{"compound": "InGa3N4", "space_group": "P3m1", "method": "RPBE", "theoretical bandgap [eV]": 0.72, "expt.": "In0.25Ga0.75N (alloy, wurtzite, P63mc): band gap 2.71 eV (film, spectroscopic ellipsometry)"}
{"compound": "rhombohedral BTO", "system": "-0.8% biaxial strain in the (10-10) plane", "method": "DFT-PBE", "cell length c [angstrom]": 7.040, "theoretical density [g cm⁻³]": 5.773, "mean distance to the closest neighbouring atom [angstrom]": 2.056, "shortest O–neighbor distance in the first coordination shell [angstrom]": 1.853, "longest O bond length in the first coordination shell [angstrom]": 1.891, "strain perpendicular to the (101̄0) plane [%]": 0.693, "expt.": "unstrained BaTiO3 (R3m): a = 5.657, c = 6.957 Å (diffraction); unstrained BaTiO3 (tetragonal, P4mm): density 6.06 g/cm³ (single crystal, 299 K)"}
{"compound": "Ti₃VSi₄", "space_group": "Pmmm, No. 47", "method": "DFT (LDA)", "electronic DOS in a window of about ±0.2 eV centered on the Fermi energy [states/eV per atom]": 0.615}
{"compound": "Rb₅Cl₃Br₂", "space_group": "Immm, No. 71", "system": "-0.5% biaxial strain in the (001) plane", "method": "MACE-MPA-0 (machine-learned potential)", "cell volume per atom [Å³ per atom]": 39.0}
{"compound": "InGaSe2", "system": "sheet", "method": "DFT-r2SCAN", "mean distance to the closest neighbouring atom [angstrom]": 2.562, "vertical distance between the top and bottom atoms [angstrom]": 5.070, "a-axis lattice constant [angstrom]": 3.895, "mean distance d_avg of the 3 nearest atoms from the Se site [angstrom]": 2.562}
{"compound": "Cd4S2SeTe", "space_group": "Cm", "method": "MS2", "directionally averaged hole effective mass (harmonic mean) [m0]": 0.312}
{"compound": "Ta₅Nb₅Si₆", "space_group": "I4̄, No. 82", "system": "+2.4% biaxial strain in the (001) plane, other dimensions held", "method": "DFT-PBE", "theoretical bandgap [eV]": 0.00}
{"compound": "ZrNb₂N₃", "space_group": "P3̄m1, No. 164", "method": "LDA (VWN)", "electronic DOS in a window of about ±0.2 eV centered on the Fermi energy [states/eV per atom]": 0.420}
{"compound": "In2GaAlO6", "space_group": "P-6m2", "method": "revPBE+D3(BJ)", "effective mass of electrons [m0]": 0.23}
{"compound": "Sc2MnS4", "space_group": "Fd-3m", "system": "-0.8% uniaxial strain along [001]", "method": "DFT-PBE", "theoretical density [g cm⁻³]": 3.048, "mean distance to the closest neighbouring atom [angstrom]": 2.455, "shortest Sc–neighbor distance in the first coordination shell [angstrom]": 2.583, "longest Sc bond length in the first coordination shell [angstrom]": 2.590, "mean strain normal to the load axis [%]": 0.341, "expt.": "unstrained Sc2MnS4 (spinel, Fd-3m): density 3.03 g/cm³"}
{"compound": "InGa₂Al₂As₅", "space_group": "Cm, No. 8", "method": "DFT-r2SCAN", "effective mass of electrons [m0]": 0.07}
{"compound": "tantalum mononitride", "space_group": "P6₃/mmc, No. 194", "system": "on the lattice of MoN", "method": "DFT-PBEsol", "electronic DOS in a window of about ±0.2 eV centered on the Fermi energy [states/eV per atom]": 0.245, "avg. Fermi velocity v_F [10⁵ m/s]": 5.436}
{"compound": "Cs2PbSnI6", "space_group": "P4/m", "system": "at 6 GPa", "method": "revPBE+D3(BJ)", "theoretical bandgap [eV]": 0.00, "expt.": "Cs2PbSnI6 (alloy, Pnma): band gap 1.35 eV (film, optical absorption onset)"}
{"compound": "SrPbZr₂O₆", "space_group": "I4̄2m, No. 121", "system": "+1% uniaxial strain along [100]", "method": "SevenNet-0 (machine-learned potential)", "cell volume per atom [Å³ per atom]": 14.6}
{"compound": "Zr2PtNi", "space_group": "Amm2", "system": "+1.5% biaxial strain in the (001) plane, other dimensions held", "method": "DFT-PBE", "electronic DOS in a window of about ±0.2 eV centered on the Fermi energy [states/eV per atom]": 0.647, "avg. Fermi velocity v_F [10⁵ m/s]": 3.345}
{"compound": "SnGe₂S₃", "space_group": "Cm, No. 8", "method": "DFT-r2SCAN", "remark": "doubtful: the gap is so narrow that the bands may be inverted", "effective mass of electrons [m0]": 0.25}
{"compound": "YScAlInN₄", "space_group": "Cm, No. 8", "system": "-2.4% uniaxial strain along [001]", "method": "PET-MAD-S 1.6 (machine-learned potential)", "E_strain [meV/atom]": 3.249, "uniaxial tensile stress (negative in compression) [GPa]": -3.428}
{"compound": "FePdSi₄", "space_group": "R3̄m, No. 166", "system": "-1.5% biaxial strain in the (0001) plane", "method": "DFT-PBEsol", "cell volume per atom [Å³ per atom]": 13.9}
{"compound": "HfSnSe₄", "space_group": "P3̄m1, No. 164", "system": "+1.6% biaxial strain in the (0001) plane", "method": "MACE-MPA-0+D3(BJ) (machine-learned potential)", "cell volume per atom [Å³ per atom]": 26.0}
{"compound": "ScInSnSiO7", "space_group": "P1", "method": "DFT-PBEsol", "directionally averaged hole effective mass (harmonic mean) [m0]": 2.815}
{"compound": "Pt₂GeSi", "space_group": "P2₁/m, No. 11", "method": "CHGNet 0.3.0 (machine-learned potential)", "remark": "doubtful: it relaxed to a cell whose proportions differ from the given one's by over 8%", "cell volume per atom [Å³ per atom]": 16.7}
{"compound": "Pt₄GeSi", "space_group": "Pmn2₁, No. 31", "method": "DFT-PBE", "theoretical bandgap [eV]": 0.00}
{"compound": "GaScAl₂O₆", "space_group": "R3, No. 146", "system": "+0.8% biaxial strain in the (11-20) plane", "method": "DFT-PBE", "effective mass of electrons [m0]": 0.43}
{"compound": "cubic perovskite gadolinium aluminate", "method": "DFT-PBE", "a-axis lattice constant [angstrom]": 3.737, "theoretical density [g cm⁻³]": 7.389, "mean distance to the closest neighbouring atom [angstrom]": 2.023, "expt.": "GdAlO3 (perovskite, Pnma): density 7.44 g/cm³"}